First-principles data

Formula & Space group & Theory & V/N [Å3/atom] & measured \\
\hline
titanium zinc boride Ti2ZnB2 & Cmmm, #65 & DFT (r2SCAN) & 11.1 & - \\
Ti4Rh3 intermetallic & I4/mmm, #139 & DFT (r2SCAN) & 15.0 & - \\
Mg2Zn17 & R-3m & DFT (r2SCAN) & 15.2 & - \\
calcite lutetium orthoborate & - & DFT (r2SCAN) & 11.3 & volume = 11.31 Å³/atom (diffraction) \\
copper beryllium gallium telluride CuBe2GaTe4 & I-4, #82 & DFT (r2SCAN) & 24.8 & - \\
Sc2SiO5 & P21/c & DFT (r2SCAN) & 11.1 & - \\
yttrium titanium nitride Y3TiN4 & Cmmm, #65 & DFT (r2SCAN) & 13.2 & - \\
AgBTe2 & I-42d, #122 & DFT (r2SCAN) & 24.3 & - \\